Task: estimate the r2SCAN meta-GGA result for LiBeAlSi3As6 in P21.
Answer: mass density 3.86 g cm⁻³, energy relative to competing phases 22 meV per atom and E_coh per atom 3.68 eV/atom

Task: estimate the r²SCANh result for Y11AgTa4O28 in P2.
Answer: atomic volume 13 Å3/atom

Task: estimate the HSE06 hybrid DFT result for BiGaO3 in Pcca.
Answer: computed smallest direct gap 3.17 eV

Task: estimate the HSE06 hybrid DFT result for Ca6SnO8 in Cmmm.
Answer: computed electronic band gap 4.7 eV

Task: estimate the r2SCAN meta-GGA result for a (100)-oriented CaBe2Ge2-type LaNi2As2 surface (non-spin-polarized).
Answer: vacuum work function 3.9 eV

Task: estimate the r2SCAN meta-GGA result for NbGaGe in Cmcm.
Answer: mass density 8.00 g cm⁻³, energy relative to competing phases 13 meV per atom, E_coh per atom 4.74 eV/atom and DOS at the Fermi level 0.24 per eV per atom

Q: What does r2SCAN meta-GGA give for Pd3In2 in P-3m1?
A: The atomic volume is 19 Å3/atom.

Q: What does r²SCAN+U give for TiV2O6 in Cm?
A: The shear modulus is 79 GPa and the E-modulus is 202 GPa.

Q: What does r2SCAN meta-GGA give for CsScTe2 in I4/mcm?
A: The net spin moment is 0.0 μB per atom.

Q: What does r2SCAN meta-GGA give for La2BeAl2O7 in P-42_1m?
A: The bulk elastic modulus is 138 GPa.

Task: estimate the GGA-PBEsol result for Mg24Zn7TiS32 in Pm-3m.
Answer: formation energy from the elements -1.3 eV/atom

Task: estimate the r2SCAN meta-GGA result for Mg3Co4Al8 in Fm-3m.
Answer: highest magnetic moment on any atom 1.62 μB, magnetization 0.01 T, magnitude of the spin polarization at the Fermi level 14 % and energy change from FM to the most stable non-FM ordering 20 meV per magnetic atom

Q: What does r²SCAN+U ΔSCF, scaled to measurement give for BaInI3 in Pnma?
A: The estimated E_abs (Ce³⁺, lowest 4f→5d) is 3.08 eV.

Q: What does r²SCAN+U give for GdZn7Ni12O31F in Cm?
A: The shear modulus is 45 GPa and the E-modulus is 124 GPa.

Q: What does r2SCAN meta-GGA give for Co2Ir5Zn in P-6m2 (remark: the magnetic order is undecided)?
A: The net spin moment is 0.6 μB per atom.

Q: What does the study of adsorption in HSE06+D4 (starting from r²SCAN's structures) give for a (001)-oriented K2Sc3Zr6O6N6 surface in Cm (remark: on one of two sides that nearly tie)?
A: The energy of adsorption of CO from the D4-corrected HSE06 hybrid functional is -0.15 eV.

Task: estimate the r2SCAN meta-GGA result for LaPt3Ga4 in P4/mmm.
Answer: net spin moment 0.0 μB per atom

Task: estimate the r2SCAN meta-GGA result for Ag4CrSn3Te8 in R-3m.
Answer: shear modulus 24 GPa and E-modulus 64 GPa

Task: estimate the r2SCAN meta-GGA result for a neutral Zn vacancy in Ni2Zn14Si17P31 in P2 (Zn-rich).
Answer: formation energy E_f 3.0 eV

Q: What does r2SCAN meta-GGA give for MgTa2N3 in P6_3/mcm?
A: The formation energy from the elements is -1.4 eV/atom.

Q: What does r2SCAN meta-GGA give for a (201)-oriented Hf2ZrTi2Os5Ir5Al5 surface in C2?
A: The vacuum work function is 4.6 eV.

Experimentally, Sc2Si2O7 (C2/m) has a volume of 11.47 Å³/atom (diffraction).
Task: estimate the r2SCAN meta-GGA result for Sc2Si2O7 in P-1.
Answer: atomic volume 11 Å3/atom

Q: What does r2SCAN meta-GGA give for a (031)-oriented Pt11Ge6 surface in C222?
A: The surface energy per unit area is 1.1 J/m^2.

Task: estimate the r2SCAN meta-GGA result for Nb4CuGe3 in I4/mcm.
Answer: mass density 8.53 g cm⁻³, energy relative to competing phases 33 meV per atom, E_coh per atom 5.59 eV/atom and DOS at the Fermi level 0.42 per eV per atom